First-principles data

At the HSE06 hybrid DFT level, CuK4CsO2S (space group P4/mmm, #123) shows a mass per unit volume of 2.695 g/cc, a mean nearest-neighbour (NN) spacing of 2.496 Å, an a of 5.245 Å, a lattice parameter c of 9.337 Å and an average Cs-site bond length (2 nearest neighbors) of 2.880 Å. At the r2SCAN meta-GGA level, Cd2CaCs2Se4 (space group C2/m, #12) (under biaxial strain of -2% in the (010) plane) shows a total (electronic + ionic) dielectric constant of 9.9. According to HSE06 hybrid DFT, SnCoMg2 (space group P63/mmc, #194) (-1% uniaxial deformation along [11-20]) (remark: without LO-TO splitting) has a highest-frequency Γ mode without LO–TO splitting of 296 cm-1. At the DFT-LDA level, Ge3N4 (space group I-43d, #220) (remark: doubtful: it includes the strain energy of another functional's geometry) shows a ΔE (vs. P63/m phase) of 40.00 meV/atom. At the HSE06 hybrid DFT level, CuAg (space group P63/mmc, #194) (remark: doubtful: it includes the strain energy of another functional's geometry) shows a heat of formation of 0.35 eV atom⁻¹. At the LAK level, Ta2NbMo3 (space group R-3m) shows a heat of formation of 0.00 eV atom⁻¹. At the r2SCAN meta-GGA level, GaCdSbTe (space group R3m, #160) (remark: without LO-TO splitting) shows a highest-frequency Γ mode without LO–TO splitting of 206 cm-1. According to MS0, Zn2Ru3Si (space group Cmmm, #65) has a heat of formation of -0.16 eV atom⁻¹. At the DFT (PBEsol) level, MnW3 (space group Cmmm, #65) shows a heat of formation of 0.07 eV atom⁻¹. According to PBEsol+D3(BJ), HgAg2SiSe4 (space group I-42m, #121) (+6.75% shear deformation between [110] and [001]) has a calculated energy gap of 0.00 eV. According to AM05, PtLi2O3 (space group C2/m, #12) has a ⟨ε_∞⟩ of 5.425 and a directionally averaged long-wavelength refractive index of 2.329. At the r2SCAN+SOC level, Al4NiRhRu2 (space group Pmm2, #25) (-3% strain along [100], no Poisson relaxation) (remark: doubtful: the average over energy may be far from the value at the Fermi level itself, and can even change the other way) shows an electronic DOS in a window of about ±0.2 eV centered on the Fermi energy of 0.209 states/eV per atom. At the r2SCAN meta-GGA level, AlB2 (space group P6/mmm, #191) (-0.5% uniaxial deformation along [0001]) shows an a of 2.994 Å, a lattice parameter c of 3.245 Å, a mass per unit volume of 3.204 g/cc, a mean nearest-neighbour (NN) spacing of 1.942 Å, a shortest B–neighbor distance in the first coordination shell of 1.728 Å and a d_max from B to its first coordination shell of 1.728 Å. Measurements on unstrained AlB2 (hexagonal, P6/mmm) find a = 3.005 Å and a density of 3.19 g/cm³ (X-ray). At the r2SCAN+rVV10 level, BiSn2SbS5 (space group R3m, #160) shows a volume per atom of 25.8 Å³ per atom. According to HSE06 hybrid DFT, Y2LuN3 (space group Imm2, #44) has a calculated direct gap E_g,dir of 3.223 eV. According to r2SCAN+D3(BJ), TiSn3SSe7 (space group P3m1) has an a of 3.743 Å, a lattice parameter c of 24.58 Å, a mass per unit volume of 5.507 g/cc and a mean nearest-neighbour (NN) spacing of 2.649 Å. According to PET-OMat-S (machine-learned potential), Al3In2As3P2 (space group R3m, #160) has a volume per atom of 24.6 Å³ per atom. According to r2SCAN meta-GGA, AlPd2La (space group R-3m, #166) has a mass per unit volume of 7.520 g/cc, a mean nearest-neighbour (NN) spacing of 2.736 Å, an a of 4.385 Å, a lattice parameter c of 15.07 Å and an average Al-site bond length (6 nearest neighbors) of 2.606 Å. According to EAM (force field), PtAu2 (space group P-3m1) has a volume per atom of 16.4 Å³ per atom. At the r2SCAN meta-GGA level, TaRbN2 (space group R-3m, #166) shows a calculated energy gap of 1.32 eV. Measurements on TaRbN2 (Pbca) find a band gap of 2.5 eV (powder, diffuse reflectance). According to RPA@r2SCAN, VCo2Si3 (space group P-4m2, #115) has a heat of formation of -0.33 eV atom⁻¹. According to r2SCAN+SOC, Zr3HfB4 (space group Cm, #8) (remark: doubtful: it includes the strain energy of another functional's geometry) has a heat of formation of -0.74 eV atom⁻¹. At the DFT (PBEsol) level, Zn3CdSeTe3 (space group Amm2, #38) (remark: doubtful) shows a ⟨ε_∞⟩ of 8.810 and a directionally averaged long-wavelength refractive index of 2.968. At the BLYP level, SnGe7Si4 (space group P3m1) shows a volume per atom of 25.0 Å³ per atom.